Calculated properties

compound; symmetry; case; functional; remark; volume per atom [Å^3/atom]; experiment
Sr3SiS; P3m1; -; PBEsol; -; 33.4; -
WVO4; Pnc2; -; RPBE; doubtful; 11.2; -
NaBiF2Cl2; P4mm; -; PBE; -; 18.4; -
Li4TaIr3O8; R-3m; -; vdW-DF2; -; 11.1; -
In2GaAs3; Imm2; +1% biaxial strain in the (001) plane; PBE+D3(BJ); -; 26.8; -
SnSi2N4; P21/m; -; optB88-vdW; -; 12.6; -
AgCrSiO4; Pnma; -; PBE+U; -; 11.7; -
Ag; -; -; PET-OMAD-S (machine-learned potential); -; 16.6; volume 17.05 Å³/atom (293 K, diffraction)